DFT results

We ran r²SCAN on the point defect H<sub>i</sub> in monoclinic BaZnIn (C2/m, #12) and found that its binding energy of a single interstitial H atom is 0.48 eV, its excess volume of the cell with one added H atom over the pristine cell is 8.9 Å3 and its Δμ<sub>tot</sub> of the cell upon incorporation of a single H atom is 0.00 μB.
When the (111) surface of CeMgSn (Pnma) is calculated with GGA-PBEsol, the vacuum work function is 3.15 eV.
When TbCu3Te3 (R-3) is calculated with r²SCAN, the theoretical density is 7.27 g/cc and the energy relative to competing phases is 40 meV per atom. Experimentally, TbCu3Te3 (trigonal, P-3) has a density of 7.083 g/cm³ (directly measured, not X-ray).
When trigonal FeNbSe<sub>3</sub> (P-31c, #163) is calculated with r2SCAN+rVV10, the average volume per atom is 20.2 Å3/atom.
When monoclinic Y<sub>15</sub>WO<sub>18</sub>(O<sub>2</sub>)<sub>7</sub> (Cm, #8) is calculated with r²SCAN (remark: the magnetic order is undecided), the magnetic moment per atom is 0.02 Bohr magnetons per atom.
When orthorhombic Sr<sub>3</sub>Sn<sub>2</sub>O<sub>7</sub>(100) surface (Cmcm, #63) is calculated with r²SCAN, the E<sub>ads</sub>(CO) on a metal or metalloid ion is -0.28 eV.
We ran r²SCAN on monoclinic Ag<sub>2</sub>HgF<sub>5</sub> (C2/c, #15) and found that its theoretical electronic band gap is 0.00 eV.
We ran r²SCAN on RuIr5 (Cmmm) and found that its K<sub>0</sub> is 374 GPa.
We ran r²SCAN on tetragonal MnFe<sub>4</sub>SiB<sub>2</sub> (I4/mcm, #140) and found that its largest local moment is 2.58 μB, its μ_0M_s is 1.63 T, its unsigned degree of spin polarisation at E<sub>F</sub> is 18 % and its energy of the lowest non-ferromagnetic order relative to the ferromagnetic state is 53 meV per magnetic atom. Experiment gives MnFe4SiB2 (alloy, tetragonal Cr5B3 type, I4/mcm) a saturation moment per atom of 1.065 μB (5 K, SQUID magnetometry).
We ran r²SCAN on cubic Ga<sub>4</sub>Sb<sub>3</sub>N (P-43m, #215) and found that its theoretical density is 5.81 g/cc, its energy relative to competing phases is 337 meV per atom, its atomization energy per atom is 2.98 eV atom⁻¹ and its D(E<sub>F</sub>) is 0.38 per eV per atom.
When rhombohedral CrAl<sub>15</sub>Sb<sub>12</sub>As<sub>4</sub> (R3m, #160) is calculated with r2SCAN+rVV10, from the elastic constants, the polycrystalline longitudinal sound velocity is 4.79 km/s, the polycrystalline shear wave velocity v<sub>s</sub> is 2.54 km/s and the Debye temperature θ<sub>D</sub> calculated from elastic constants is 277 K.
When orthorhombic Mn<sub>2</sub>Co<sub>2</sub>GaGe (Pmc2<sub>1</sub>, #26) is calculated with r²SCAN, the theoretical electronic band gap is 0.00 eV.